DFT results

* Cd₂OS (#156), under 1 GPa pressure: DFT (r2SCAN) softest optical mode frequency at q = 0 (negative if unstable) 39.88 cm^-1
* ordered In₂S₂.₅Te₀.₅ (#12): hybrid DFT (HSE06) (remark: doubtful: the gap is so narrow that the bands may be inverted) electron effective mass 0.10 m_0
* alpha-antimony telluride, ε_[11̄00] = +0.8%, uniaxial: DFT (LDA) softest optical mode frequency at q = 0 (negative if unstable) 52.58 cm^-1
* Cs₂TeCl₄I₂ (#139), under 4.5 GPa pressure: DFT-PBEsol total (electronic + ionic) dielectric constant 10
* ScV₂B₆ (#191): DFT-PBEsol compression modulus 261 GPa
* ordered In₀.₅Al₀.₂₅Ga₀.₂₅Sb₀.₂₅As₀.₇₅ (#8): hybrid DFT (HSE06) theoretical density 5.159 g/cm³, average nearest-neighbour interatomic distance 2.543 angstrom, length of lattice vector a 8.503 angstrom, b 8.462 angstrom, lattice parameter c 7.367 angstrom, conventional-cell β 125.2 °
* cadmium oxide (#160), uniaxially strained by +2% along [0001], zero transverse strain: rSCAN (remark: doubtful: the gap is so narrow that the bands may be crossed or inverted) calculated Eg 0.1 eV; vs observed: unstrained CdO (phase not stated): optical gap = 2.1 eV (table mostly from optical gaps)
* ZnAlAsTe (R3m): hybrid DFT (HSE06) calculated Eg 1.9 eV
* zinc silicon nitride (#122): hybrid DFT (HSE06) heat of formation -0.9 eV per atom
* KN3 (R-3m): HSE06+BSE binding energy of the first direct exciton 4.037 eV, optical gap (lowest bright exciton) 4.444 eV
* Pb₅Mg₂S₅Se₂ (#160): MACE-MPA-0 (machine-learned potential) softest optical mode frequency at q = 0 (negative if unstable) 23.71 cm^-1
* SrBa₂Br₅Cl (#8): DFT (r2SCAN) (remark: doubtful) electron effective mass 0.36 m_0
* BaCo2Sb2 (I4/mmm), on the lattice of BaRh2Sb2: HISS (remark: doubtful: the cell isn't fully relaxed) magnetic moment per atom 1.0 μ_B/atom
* ordered ZnS₀.₅Te₀.₅ (#115), uniaxially strained by +1.6% along [001], zero transverse strain: DFT (r2SCAN) E_strained − E_unstrained 1.414 meV/atom, stress along the uniaxial loading direction (positive for tension) 1.329 GPa
* In2AlNAs2 (P3m1): sX-LDA calculated Eg 0.0 eV
* Ga₃P₂As (#156): RPA@r2SCAN (remark: doubtful: it includes the strain energy of another functional's geometry) heat of formation -0.5 eV per atom
* ordered Al₀.₅Ga₀.₅VO₄ (#8): DFT (r2SCAN) largest normal-mode wavenumber at the simulation cell's Brillouin-zone center 974.5 cm^-1, ΔH_mix relative to AlVO₄ (C2/m) and GaVO₄ (C2/m) 5.088 meV/atom
* Zr₂AgAuZn₂ (#187), under 5 GPa pressure: PET-MAD-S 1.6 (machine-learned potential) average volume per atom 17 Å3/atom
* KAlSi (#187): hybrid DFT (HSE06) (remark: doubtful: it includes the strain energy of another functional's geometry) heat of formation -0.1 eV per atom
* SrZnO2 (Pnma), at 4 GPa: hybrid DFT (HSE06) calculated minimum direct energy gap 3.998 eV; vs observed: SrZnO2 (Pnma): band gap = 3.95 eV (nanostructure, optical absorption edge)
* Ag₆In (#12): MACE-MPA-0 (machine-learned potential) heat of formation 0.0 eV per atom
* Ba₂CN₂BrCl (#8): SG4 average high-frequency dielectric constant 3.336, orientationally averaged refractive index in the long-wavelength limit 1.827
* MnCo2Al (Fm-3m), -1.2% biaxial strain in the (111) plane: PBEsol+SOC D(E) averaged from about 0.2 eV below to about 0.2 eV above EF 0.522 states/eV per atom, largest single-site spin moment (m_max) 2.607 μB, largest orbital moment magnitude on any atom 0.015 μB
* ordered Ba₀.₅Sr₀.₅FeC₃ (#225): hybrid DFT (HSE06) D(E) averaged from about 0.2 eV below to about 0.2 eV above EF 0.391 states/eV per atom, spin polarisation in the vicinity of the Fermi level 40.48 %, largest single-site spin moment (m_max) 2.644 μB
* cadmium silicon phosphide (#122), ε_[110] = +3.6%, uniaxial: DFT-PBEsol (remark: doubtful) average high-frequency dielectric constant 11.20, orientationally averaged refractive index in the long-wavelength limit 3.346; vs observed: unstrained CdSiP2 (I-42d): refractive index = 3.11 (at 1064 nm, along c, quoted index for the pump beam)
* hexagonal Sb₂Te (#164), +3% (0001) biaxial strain: r2SCAN+rVV10 average volume per atom 33 Å3/atom
* Tl₂MnSnS₄ (#121): r2SCANh calculated Eg 1.6 eV
* CsAgO₂ (#15): DFT-PBEsol average volume per atom 24 Å3/atom
* Mn₂FeGa (#216), -3% (001) biaxial strain: DFT (r2SCAN) (remark: doubtful) softest optical mode frequency at q = 0 (negative if unstable) 192.0 cm^-1
* Ta₃Tl (#123): vdW-DF3-opt1 softest optical mode frequency at q = 0 (negative if unstable) 104.4 cm^-1
* Zn₄NiAu (#123): DFT (r2SCAN) (remark: without LO-TO splitting) ω_max(Γ) 213 cm^-1
* ordered Ba₀.₂₅Sr₀.₇₅O (#221): DFT-PBEsol (remark: doubtful: two programs disagree under PBEsol) total (electronic + ionic) dielectric constant 43